Calculated properties

* ordered Si0.5Ge0.375Sn0.125 (Cm): DFT-r2SCAN volume per atom 23.5 Å^3/atom
* gamma-GaSe (R3m), +1.6% uniaxial strain along [1-100]: HSE06+D3 volume per atom 25.3 Å^3/atom; vs lab value: unstrained GaSe (P63/mmc): volume 24.13 Å³/atom (diffraction)
* LaCu2Zn2 (I4/mmm): DFT-HSE06 volume per atom 18.8 Å^3/atom
* Y4GaN5 (Immm): DFT-r2SCAN volume per atom 13.7 Å^3/atom
* RbNaCdSnCl6 (R3): vdW-DF3-opt2 volume per atom 28.3 Å^3/atom
* Ca2O2BrCl2 (C2/m): DFT-HSE06 volume per atom 22.0 Å^3/atom
* CuAl3As2Se2 (P-4m2): DFT-r2SCAN volume per atom 22.2 Å^3/atom
* cubic ThO2, at 6 GPa: PET-MAD-S 1.6 (machine-learned potential) volume per atom 14.2 Å^3/atom; vs lab value: ThO2 (Fm-3m) at ambient pressure: volume 14.57 Å³/atom (diffraction)
* BeCd4S4Se (R3m): MACE-MPA-0 (machine-learned potential) volume per atom 24.6 Å^3/atom
* Sc3Mo (Immm): r2SCAN+SOC volume per atom 20.8 Å^3/atom
* Sr3SSe2 (P-3m1): DFT (LDA) volume per atom 27.8 Å^3/atom
* Al2B3N5 (I-4m2): PET-OMat-S (machine-learned potential) volume per atom 7.7 Å^3/atom
* InSb-I, -1% uniaxial strain along [110]: DFT (LDA) volume per atom 33.6 Å^3/atom; vs lab value: unstrained InSb (F-43m): volume 33.85 Å³/atom (diffraction)
* Ag2ZnPbS4 (I-4), -1.5% biaxial strain in the (001) plane: DFT-r2SCAN volume per atom 23.5 Å^3/atom
* Na2BiInSe4 (P2/m): SevenNet-0 (machine-learned potential) volume per atom 26.4 Å^3/atom
* La2In2O2Se3S (Pmc21): DFT-PBEsol volume per atom 20.8 Å^3/atom